Computed values

We ran PBEsol on tetragonal As2In3Sb [I-4m2, no. 119] (remark: doubtful) and found that its elastic constant C44 is 30.33 GPa, its Poisson's ratio (Hill average) is 0.306, its Vickers hardness (empirical estimate) is 3.401 GPa, its longitudinal speed of sound in a polycrystal is 3.787 km/s, its transverse speed of sound in a polycrystal is 2.001 km/s and its elastic Debye temperature is 213.6 K.
When trigonal Cu5MgO6 [P3m1, no. 156] is calculated with MACE-MPA-0 (machine-learned potential), the elastic constant C44 is 17.97 GPa, the Poisson's ratio (Hill average) is 0.430, the longitudinal speed of sound in a polycrystal is 5.445 km/s, the transverse speed of sound in a polycrystal is 1.904 km/s and the elastic Debye temperature is 283.8 K.
When SiGe [P3m1] is calculated with PET-MAD-S 1.6 (machine-learned potential), the elastic constant C44 is 42.38 GPa, the Poisson's ratio (Hill average) is 0.246, the Vickers hardness (empirical estimate) is 7.151 GPa, the longitudinal speed of sound in a polycrystal is 5.999 km/s, the transverse speed of sound in a polycrystal is 3.483 km/s and the elastic Debye temperature is 414.3 K.
When trigonal Hg3SSeTe [P3m1, no. 156] (on the lattice of Cd3SSeTe) is calculated with SevenNet-0 (machine-learned potential), the elastic constant C44 is 5.68 GPa, the Poisson's ratio (Hill average) is 0.423, the longitudinal speed of sound in a polycrystal is 2.688 km/s, the transverse speed of sound in a polycrystal is 0.982 km/s and the elastic Debye temperature is 106.0 K.
When hexagonal Cs2F6Th [P-62m, no. 189] is calculated with SevenNet-0 (machine-learned potential), the elastic constant C44 is 10.25 GPa, the Poisson's ratio (Hill average) is 0.328, the longitudinal speed of sound in a polycrystal is 3.295 km/s, the transverse speed of sound in a polycrystal is 1.667 km/s and the elastic Debye temperature is 204.8 K.
When trigonal CHf2NTi4 [P-3m1, no. 164] is calculated with PET-OMat-S (machine-learned potential), the elastic constant C44 is 29.85 GPa, the Poisson's ratio (Hill average) is 0.335, the longitudinal speed of sound in a polycrystal is 4.855 km/s, the transverse speed of sound in a polycrystal is 2.418 km/s and the elastic Debye temperature is 326.4 K.
When tetragonal BaCuNiP2 [I-4m2, no. 119] is calculated with MACE-MPA-0 (machine-learned potential), the elastic constant C44 is 35.99 GPa.
When rock-salt zirconium nitride [Fm-3m, no. 225] is calculated with PBEsol, the elastic constant C44 is 129.0 GPa. In the lab, ZrN (Fm-3m) shows a C44 of 138 GPa (rock salt).
We ran PET-OMAD-S+D3(BJ) (machine-learned potential) on trigonal INZn2 [P3m1, no. 156] and found that its elastic constant C44 is 0.41 GPa and its Poisson's ratio (Hill average) is 0.387.
We ran PET-MAD-S 1.6 (machine-learned potential) on rhombohedral As5GaIn6Sb2 [R3m, no. 160] and found that its elastic constant C44 is 21.53 GPa, its Poisson's ratio (Hill average) is 0.302, its Vickers hardness (empirical estimate) is 3.557 GPa, its longitudinal speed of sound in a polycrystal is 3.867 km/s, its transverse speed of sound in a polycrystal is 2.060 km/s and its elastic Debye temperature is 222.0 K.
We ran LDA on cubic scandium antimonide (ScSb) [Fm-3m, no. 225] (on the lattice of ScSe) and found that its elastic constant C44 is 19.35 GPa and its Poisson's ratio (Hill average) is 0.347.
We ran CHGNet 0.3.0 (machine-learned potential) on tetragonal Ba2CrMgO6 [P4/mmm, no. 123] and found that its elastic constant C44 is 45.37 GPa, its Poisson's ratio (Hill average) is 0.304, its longitudinal speed of sound in a polycrystal is 5.170 km/s, its transverse speed of sound in a polycrystal is 2.743 km/s and its elastic Debye temperature is 382.8 K.
When rhombohedral ordered Cd0.5Zn0.5SnO3 [R3, no. 146] is calculated with SevenNet-l3i5 (machine-learned potential), the elastic constant C44 is 20.71 GPa, the Poisson's ratio (Hill average) is 0.370, the longitudinal speed of sound in a polycrystal is 5.184 km/s, the transverse speed of sound in a polycrystal is 2.357 km/s and the elastic Debye temperature is 338.7 K.
We ran SevenNet-l3i5 (machine-learned potential) on tetragonal AlGa2P3 [I-4m2, no. 119] and found that its elastic constant C44 is 53.03 GPa, its Poisson's ratio (Hill average) is 0.281, its Vickers hardness (empirical estimate) is 6.048 GPa, its longitudinal speed of sound in a polycrystal is 6.173 km/s, its transverse speed of sound in a polycrystal is 3.407 km/s and its elastic Debye temperature is 411.0 K.
We ran PET-OMAD-S (machine-learned potential) on tetragonal AlCs2CuI6 [P4/mmm, no. 123] and found that its elastic constant C44 is 11.88 GPa.
We ran PBE on trigonal Te [P3121] (remark: doubtful) and found that its elastic constant C44 is 33.38 GPa, its Poisson's ratio (Hill average) is 0.211, its longitudinal speed of sound in a polycrystal is 2.739 km/s, its transverse speed of sound in a polycrystal is 1.657 km/s and its elastic Debye temperature is 167.6 K. Measurements on it find a C44 of 32.7 GPa (single crystal), a Poisson's ratio of 0.33 (hexagonal), a longitudinal speed of sound of 2610 m/s, a transverse speed of sound of 1.41 km/s (polycrystal, 98% dense, ultrasonic pulse-echo) and a Debye temperature of 152 K (calorimetric).